r2SCAN+rVV10 run on NaSrB5O9 [P1] finished: volume = 12.4 Å³/atom
HSE06+D3 run on beta-HfNI finished: volume = 19.7 Å³/atom
GGA-PBE run on Ta2RuPd2 [Immm] finished: volume = 16.0 Å³/atom
r2SCAN+rVV10 run on Mg2P2Se6 [R-3] finished: volume = 23.9 Å³/atom; vs lab value: volume = 23.91 Å³/atom (diffraction)
BEEF-vdW run on LiAcH3 [Pm-3m] finished: volume = 12.3 Å³/atom
r²SCAN run on Li2HPO4 [Pmn21] finished: volume = 9.9 Å³/atom
r²SCAN run on NaVO3 [R3m] finished: volume = 10.9 Å³/atom; vs lab value: NaVO3 (Cc): volume = 13.74 Å³/atom (diffraction)
r²SCAN run on SrPdSn3 [I4mm] finished: volume = 26.3 Å³/atom; vs lab value: volume = 25.77 Å³/atom (diffraction)
r²SCAN run on RaPd2As2 [P4/mmm] finished: volume = 23.3 Å³/atom
r²SCAN run on LiLuTl2 [P4/mmm] finished: volume = 22.8 Å³/atom
r²SCAN run on CaTb4Si3O13 [P63] finished: volume = 12.3 Å³/atom
optB86b-vdW run on AgNbO2F2 [Pc] finished: volume = 14.2 Å³/atom
r2SCAN+rVV10 run on KNaBe2F6 [P1] finished: volume = 13.1 Å³/atom
r2SCAN+D4 run on BiPSeS3 [P-1] finished: volume = 25.9 Å³/atom
r²SCAN run on SrOsSi3 [I4mm] finished: volume = 18.4 Å³/atom
r2SCAN+rVV10 run on CaAuSi [P63/mmc] finished: volume = 21.6 Å³/atom